DFT results

* BO3SbSr3 [#194]: DFT (r2SCAN) O 2p orbital occupancy per atom 5.1, VBM-referenced center of mass of the occupied O 2p partial DOS -4.16 eV
* Ca2In3Y2 [#166]: DFT (r2SCAN) volume-specific absorption cross-section σ_abs/V of a small sphere in H₂O (400–700 nm) 20 μm²/μm³, volume-specific absorption cross-section σ_abs/V of a small sphere in H₂O (700–1350 nm) 5.9 μm²/μm³
* Pu3SeBr7 [P3m1]: r2SCAN+rVV10 m_e* (∥ ab) 33 m0, electron effective mass m_e* along the c direction 33 m0
* BiSbTi6 [#38]: DFT (r2SCAN) average net Bader charge per Ti atom 0.55 e, average net Bader charge per Bi atom -1.57 e, average net Bader charge per Sb atom -1.72 e
* Cr2S2Sb [#11], 121Sb Mössbauer resonance: DFT (r2SCAN) Sb isomer shift δ (vs. InSb) -0.66 mm/s, Sb quadrupole interaction eQV_zz 10.29 mm/s, Sb-site V_zz -23.5 ×10²¹ V/m², asymmetry parameter of the electric field gradient at Sb 0.08
* As3Ba2PdPt4 [#115]: DFT (r2SCAN) lightness (L*) 74, a* (CIELAB colour) -7, CIE 1976 b* coordinate 3, C* 8
* β-diarsenic tritelluride: r2SCAN+rVV10 G 22.5 GPa, Young's modulus (Y) 55.3 GPa, Poisson's ratio 0.23, crystal density 6.24 g/cm^3, incompressibility K 28.7 GPa, universal elastic anisotropy (A_U) 2.2 [measured: bulk modulus 37 GPa (295 K, synchrotron powder XRD in a diamond anvil cell); As2Te3 (monoclinic, C2/m): density 6.25 g/cm³]
* Ba3Sc2(PO4)4 [P21/c]: DFT (r2SCAN) stiffness matrix element C44 29.7 GPa, stiffness matrix element C55 44.7 GPa, stiffness matrix element C66 64.8 GPa, stiffness matrix element C15 2.5 GPa, stiffness matrix element C25 8.9 GPa, stiffness matrix element C35 -0.3 GPa
* Cr2Fe3MnO24P6 [#1]: hybrid DFT (HSE06) maximum absolute local magnetic moment on Fe (atomic-sphere integration) 4.00 μ_B, maximum absolute local magnetic moment on Mn (atomic-sphere integration) 3.27 μ_B, maximum absolute local magnetic moment on Cr (atomic-sphere integration) 2.53 μ_B
* F6VW [#148]: hybrid DFT (HSE06) maximum absolute local magnetic moment on V (atomic-sphere integration) 2.23 μ_B, maximum absolute local magnetic moment on W (atomic-sphere integration) 1.01 μ_B
* Ca2IrAu3Ga4 [P-4m2]: DFT (r2SCAN) Ir 5d orbital occupancy per atom 8.2, centroid of the occupied Ir 5d PDOS (E_F = 0) -2.63 eV, Au 5d orbital occupancy per atom 9.6, centroid of the occupied Au 5d PDOS (E_F = 0) -5.41 eV, Ga 4s orbital occupancy per atom 1.3, centroid of the occupied Ga 4s PDOS (E_F = 0) -6.68 eV
* C-type vanadium(III) metaphosphate: r2SCAN+U stiffness matrix element C44 47.8 GPa, stiffness matrix element C55 51.3 GPa, stiffness matrix element C66 59.9 GPa, stiffness matrix element C15 -15.5 GPa, stiffness matrix element C25 -0.3 GPa, stiffness matrix element C35 3.1 GPa